DFT results

| crystal | symmetry | case | theory | result | expt. |
|---|---|---|---|---|---|
| Rb₂LiYF₆ | Fm3̄m, #225 | - | HSE06 | calculated energy band gap 9.23 eV | - |
| La₂PdZnAs₂O₂ | P4̄m2, #115 | ε_biax = +0.8% in the (110) plane | HSE06 | density of states within about 0.2 eV of the Fermi energy 0.339 states/eV per atom; strain energy 0.948 meV/atom; average in-plane stress (tensile positive) 1.025 GPa | - |
| HgS | P4₂/mnm, #136 | - | MS0 | atomic volume 27.4 A^3/atom | HgS (F-43m): volume = 25.05 Å³/atom (diffraction) |
| V-phase Sc₂AlSi₂ | - | - | r2SCAN | unit-cell parameter a 6.578 Å; c 4.005 Å; volumetric mass density 3.316 g/cm3; average nearest-neighbor distance 2.546 Å | - |